Simulation summary

| compound | symmetry | system | method | remark | result | experiment |
|---|---|---|---|---|---|---|
| Ti3Pd5 | No. 123 | - | BEEF-vdW | - | formation energy from the elements -0.56 eV/atom | - |
| Mg2YPt2 | No. 139 | - | r2SCAN+SOC | - | DOS near EF (about ±0.2 eV) 0.456 states/eV per atom | - |
| Cu2Co2PtNi | No. 123 | +1% biaxial (001) strain at constant perpendicular cell length | EAM (force field) | - | lowest optical phonon frequency at Γ (imaginary shown as negative) 75.49 1/cm | - |
| TiNi2 | No. 227 | under uniaxial strain of +1.6% in the [001] direction | PET-OMAD-S (machine-learned potential) | without LO-TO splitting | highest-frequency Γ mode without LO–TO splitting 412 1/cm | - |
| WMoN | No. 129 | - | HSE06 | - | lowest optical phonon frequency at Γ (imaginary shown as negative) 107.0 1/cm | - |
| NbRhAl2 | No. 123 | - | r2SCAN-L | - | average volume per atom 14.9 Å^3/atom | - |
| CuAlSe2 | No. 84 | under biaxial strain of +0.75% in the (001) plane | HSE06 | - | average volume per atom 29.2 Å^3/atom | unstrained CuAlSe2 (I-42d): volume 21.54 Å³/atom (diffraction) |
| Ir3In2Al | P4/mmm | - | r2SCAN-L | - | DOS near EF (about ±0.2 eV) 0.327 states/eV per atom | - |
| RhPd5 | P4/mmm | -3% biaxial strain in the (100) plane, other dimensions held | r2SCAN+D3(BJ)-ATM | - | DOS near EF (about ±0.2 eV) 1.753 states/eV per atom; E(ε) − E(0) 41.28 meV per atom; average in-plane normal stress (+ tensile, − compressive) -16.50 GPa | - |
| HfPdNiGa | F-43m | - | PBEsol | - | K0 174 GPa | - |
| Ir7In | No. 225 | - | PBEsol | - | DOS near EF (about ±0.2 eV) 0.749 states/eV per atom; arithmetic mean of the Voigt and Reuss shear moduli 185.8 GPa; modulus of elasticity (Hill average) 470.4 GPa; single-crystal elastic constant C11 515.6 GPa; single-crystal elastic constant C12 244.2 GPa; single-crystal elastic constant C44 229.4 GPa | - |
| MgAg2SnS4 | No. 111 | -3% biaxial (001) strain at constant perpendicular cell length | HSE06 | - | lowest optical phonon frequency at Γ (imaginary shown as negative) 23.34 1/cm | - |
| RbHgScF6 | No. 149 | +2.4% strain along [11-20], no Poisson relaxation | r2SCAN | without LO-TO splitting | highest-frequency Γ mode without LO–TO splitting 473 1/cm | - |
| CsKTl2Pb2 | P4mm | - | PBEsol | - | arithmetic mean of the Voigt and Reuss shear moduli 6.29 GPa; modulus of elasticity (Hill average) 16.42 GPa; single-crystal elastic constant C11 25.34 GPa; single-crystal elastic constant C12 9.82 GPa; single-crystal elastic constant C13 10.18 GPa; single-crystal elastic constant C33 17.51 GPa | - |
| BiGeTe2 | No. 166 | - | SCAN | - | formation energy from the elements 0.01 eV/atom | - |
| CaAl2S4 | I422 | - | PET-OMat-S (machine-learned potential) | - | K0 40 GPa | - |